Simulation summary

| compound | space group | system | theory | remark | result | expt. |
|---|---|---|---|---|---|---|
| BeGePAs | Cc, #9 | C replacing P, 1/8 substitution | r²SCAN | - | lattice constant a 7.402 Å; lattice constant b 7.418 Å; lattice constant c 6.405 Å; mean distance from the doped site to its 4 nearest neighbours 1.906 Å; change in volume per atom -3.202 % | - |
| rhombohedral lanthanum chromium oxide | - | - | PBEsol | not the ground state | formation energy -2.87 eV per atom | LaCrO3 (Pnma): formation enthalpy -1536 kJ/mol (298.15 K, from solid-state cell emf measured at 875-1175 K) |
| GaTaO4 | C2/m | (100) surface, 6.0 Å film | r²SCAN | - | ionization energy 4.78 eV | - |
| TiAl | Pmma | (010) surface, 9.7 Å film | HSE06 | - | computed band gap 0.00 eV | bulk TiAl (P4/mmm): band gap 0 eV (metallic, no gap) |
| HfPtAl | P-62m | Ag substituting for Pt (next to 3 Al and 6 Hf), 1 in 9 | MACE-MPA-0 (machine-learned potential) | - | substitution energy 2.50 eV | - |
| (001)-oriented B1 tantalum monocarbide surface | - | film thickness 8.9 Å | PBEsol | - | density of states within about 0.2 eV of the Fermi level 0.307 states/eV per atom | - |
| CoRh3Pt2Al8 | Cm, #8 | - | HSE06 | - | formation energy -0.99 eV per atom | - |
| MgPt2Zn2Ga2 | R-3m, #166 | - | BEEF-vdW | - | density of states within about 0.2 eV of the Fermi level 0.239 states/eV per atom | - |
| Y3ScIn4 | P4/mmm | (110) surface, 10.3 Å film | PBEsol | - | surface energy 1.04 J/m² | - |
| Bi2Se3O10 | C2/c, #15 | P replacing Bi, 1/4 substitution | HSE06 | doubtful: the result may have an error that comes from the set-up or the analysis | mean distance from the doped site to its 7 nearest neighbours 2.464 Å | - |
| RuCoCu2Al6 | P3m1, #156 | neutral Cu monovacancy (next to 8 Al and 3 Ru), 40-atom cell, chemical potentials of the pure elements | HSE06 | doubtful: it includes the strain energy of another functional's geometry | formation energy 1.52 eV | - |
| Ag2ZnSnS3Te | P1, #1 | Bi replacing Te, 1/5 substitution | PBEsol | doubtful: the moment doesn't fit the electron count, so bands are partly filled on this k-mesh | computed gap between filled and empty levels 0.000 eV | - |
| tetragonal SrHfO3 | I4/mcm | In substituting for Sr, 1 in 8 | r²SCAN | - | net spin moment of the cell 1 μB; largest spin moment on one atom 0.316 μB | - |
| U2SiGeO8 | I-4, #82 | - | PBEsol+SOC | doubtful: the moment doesn't fit the electron count, so bands are partly filled on this k-mesh | largest spin moment on one atom 1.633 μB; largest orbital moment on one atom, in size 2.282 μB | - |
| TiNbSe | P4/nmm, #129 | - | LDA (VWN) | - | density of states within about 0.2 eV of the Fermi level 0.630 states/eV per atom | - |
| InGa2AlP4 | Pmm2, #25 | neutral P-on-In antisite defect, periodic cell with 32 atoms | PBEsol | - | mean outward shift of the defect site's first shell of neighbours -0.107 Å; largest shift of a host atom 0.149 Å | - |
| Sr2PbO4-type cadmium orthostannate | - | Ge replacing Cd, 1/8 substitution | PBEsol | - | substitution energy 0.57 eV | - |
| (110)-oriented Co2Pt2NiAl surface | P4mm, #99 | film thickness 3.8 Å | PBEsol | - | work function 4.97 eV | - |
| (110)-oriented FeCoGaSi surface | F-43m, #216 | film thickness 3.9 Å | PBEsol | - | computed band gap 0.00 eV | - |
| LaIrZn | P-6m2, #187 | - | PBEsol | - | formation energy -0.48 eV per atom | - |
| InGaBi2 | - | (110) thin film, roughly 13 angstroms thick, using the ordered phase's crystallographic axes, outermost bismuth atoms replaced by antimony | HSE03 | - | work function 4.17 eV | - |
| Y3C | - | (11-20) film, about 7 Å thick, with La for the outermost Y | HISS+SOC | - | density of states within about 0.2 eV of the Fermi level 0.617 states/eV per atom | - |
| (101)-oriented MgZr4Cu surface | P4/mmm, #123 | film thickness 12.1 Å | HISS | - | computed band gap 0.00 eV | - |
| Nb5Mo4Al | P4/mmm, #123 | - | PBEsol | without LO-TO splitting | highest zone-center phonon 318 cm⁻¹ | - |